Crystal	Symmetry	System	expt.	Method	Result
CoCrO3	R-3	-	-	rVV10+U	magnetic moment 0.80 μB per atom
TiO₂-II	Pbcn, No. 60	+5.4% shear, axes [001] and [100]	TiO2 (Pbcn): optical gap 3.18 eV (nanostructure, roughly, taken as an indirect gap, at an unstated temperature, by EELS and diffuse reflectance, on a nanocrystalline powder)	HISS	calculated band gap 4.89 eV